We ran PBE+D2 on Ti2Cl3I3 in Pm and found that its net spin moment is 0.0 μ_B/atom. When KCrF3 (potassium chromium trifluoride) in C2/m, No. 12 is calculated with r2SCAN, the net spin moment is 0.8 μ_B/atom. When Fe8Co4NiPd3 in Pmm2, No. 25 is calculated with optB88-vdW, the net spin moment is 1.8 μ_B/atom. We ran PBE on the (110) face of Fe2PtPd in P4/mmm, No. 123 (3.8 Å thick) and found that its net spin moment is 1.8 μ_B/atom. We ran PBE on RuCoCuAl3 in Amm2 and found that its net spin moment is 0.1 μ_B/atom. We ran LDA on α-iron and found that its net spin moment is 2.2 μ_B/atom. When it is measured, the saturation moment per atom is 2.22 μB (magnetization). When the (11-20) face of PdNi in P-6m2, No. 187 (6.6 Å thick) is calculated with PBEsol, the net spin moment is 0.5 μ_B/atom. When the (110) face of Ru2FePb in Fm-3m, No. 225 (11.0 Å thick) is calculated with LDA (VWN), the net spin moment is 0.9 μ_B/atom.